Simulation summary

MACE-MPA-0 (machine-learned potential) predicts that orthorhombic Mg8S3O2SeTe2 [Pmm2, no. 25] (remark: doubtful: it relaxed to a cell whose proportions differ from the given one's by over 8%) has a formation enthalpy of -1.41 eV per atom.

r2SCAN+D3(BJ) predicts that trigonal GaAlTeS [P3m1, no. 156] has an average volume per atom of 25.9 Å^3/atom.

DFT (r2SCAN) gives the orthorhombic V2Rh3(110) surface [Immm, no. 71] (6.5 Å thin film) an electronic DOS in a window of about ±0.2 eV centered on the Fermi energy of 0.848 states/eV per atom.

hybrid DFT (HSE06) predicts that monoclinic Cu2HgSnSSe3 [Cm, no. 8] has a theoretical width of the largest electronic gap close to EF of 0.491 eV and a theoretical ε(lowest unoccupied) − ε(highest occupied) of 0.491 eV.

MS-PBEl gives trigonal InAuCuBi [P3m1, no. 156] an electronic DOS in a window of about ±0.2 eV centered on the Fermi energy of 0.330 states/eV per atom and a mean carrier speed at the Fermi energy of 10.44 10⁵ m/s.

TM predicts that Pd substituting for Au in BaMg2Au [R3m] (1 in 8) has an electronic DOS in a window of about ±0.4 eV centered on the Fermi energy of 0.711 states/eV per atom.

DFT (r2SCAN) gives a P substitutional on N (P_N) in hexagonal Sc3SnN2 [P63/mmc, no. 194] (site fraction 1/12) a substitution energy of 2.27 eV.

DFT (r2SCAN) predicts that rhombohedral Pt3Ni4 [R3m, no. 160] has an electronic DOS in a window of about ±0.4 eV centered on the Fermi energy of 0.824 states/eV per atom, a spin polarization P close to the Fermi level of -56.58 % and a maximum atom-resolved spin moment of 1.081 Bohr magnetons.

DFT (r2SCAN) predicts that a neutral O interstitial in Sc4TeSe3 [Pmmm] (32-atom cell) has a largest host-atom relaxation distance of 0.579 Å.

hybrid DFT (HSE06) predicts that a Cu substitutional on Hf (Cu_Hf) in tetragonal perovskite strontium hafnate (site fraction 1/6) (remark: doubtful: a hybrid seldom loses a moment, so this one has probably kept a false state from its start) has a theoretical width of the largest electronic gap close to EF of 4.054 eV, a theoretical ε(lowest unoccupied) − ε(highest occupied) of 0.000 eV, a total magnetization of the cell of 0.000 Bohr magnetons and a maximum atom-resolved spin moment of 0.000 Bohr magnetons. Experimentally, undoped SrHfO3 (cubic perovskite, Pm-3m) has a band gap of 6.1 eV.

hybrid DFT (HSE06) predicts that the trigonal WAlN2(11-20) surface [P3m1, no. 156] (7.5 Å thin film) (remark: doubtful: it includes the strain energy of another functional's geometry) has a surface energy per unit area of 1.64 J/m².

DFT (PBEsol) predicts that monoclinic Ba4N4ClF [C2, no. 5] has a theoretical band gap Eg of 0.00 eV.

DFT (r2SCAN) predicts that a neutral missing In atom (v_In) in rhombohedral Sc2In2GaN5 [R-3m, no. 166] (periodic cell with 30 atoms) (remark: doubtful: the moment doesn't fit the electron count, so bands are partly filled on this k-mesh) has a total magnetization of the cell of 2.428 Bohr magnetons and a maximum atom-resolved spin moment of 0.501 Bohr magnetons.

hybrid DFT (HSE06) gives the (10-10) surface of Hf2AsP [R-3m] (5.3 Å film) (remark: doubtful: it includes the strain energy of another functional's geometry) a surface energy per unit area of 1.93 J/m².

DFT (PBEsol) gives a Zn substitutional on Cr (Zn_Cr) in tetragonal MgCr2Te4 [I41/amd, no. 141] (site fraction 1/8) a substitution energy of 0.24 eV.

DFT (LDA) predicts that the (0001) surface of Sc4RhNi2 [R-3m] (21.6 Å film) has a theoretical band gap Eg of 0.00 eV.

DFT (r2SCAN) gives a neutral Te self-interstitial (Te_i) in monoclinic SnGe4Se4Te [Cm, no. 8] (periodic cell with 30 atoms) a theoretical ε(lowest unoccupied) − ε(highest occupied) of 0.000 eV.

WC gives hexagonal ZrCrGe [P-62m, no. 189] a net magnetization of 0.56 μB/atom.

DFT (PBEsol) gives the tetragonal NbWMo3(110) surface [I4mm, no. 107] (6.7 Å thin film) a theoretical band gap Eg of 0.00 eV.

SG4 gives a Cu substitutional on Mg (Cu_Mg) in tetragonal MgRu2Al3 [P4/mmm, no. 123] (site fraction 1/9) (remark: doubtful) an electronic DOS in a window of about ±0.4 eV centered on the Fermi energy of 0.317 states/eV per atom.

MACE-MPA-0 (machine-learned potential) gives tetragonal indium phosphate (InPO4) [I-4, no. 82] an average volume per atom of 18.6 Å^3/atom. Experimentally, InPO4 (Cmcm) has a volume of 11.75 Å³/atom (diffraction).

PBEsol+D3 gives an Ag substitutional on Mg (Ag_Mg) in monoclinic MgCd2HgS4 [Pm, no. 6] (site fraction 1/4) (remark: doubtful: it includes the strain energy of another functional's geometry) a substitution energy of 3.70 eV.

DFT (r2SCAN) predicts that the trigonal AgCu3Al2(11-20) surface [P3m1, no. 156] (5.5 Å thin film) (remark: doubtful: the cells may differ in a second way, such as a distortion that only some of them made, so their differences needn't come from the stated change) has an electronic DOS in a window of about ±0.2 eV centered on the Fermi energy of 0.321 states/eV per atom.

HSEsol gives a neutral Sc-on-Zn antisite (Sc_Zn) in rhombohedral Sc4PdZnAl2 [R-3m, no. 166] (periodic cell with 32 atoms) an electronic DOS in a window of about ±0.4 eV centered on the Fermi energy of 0.560 states/eV per atom.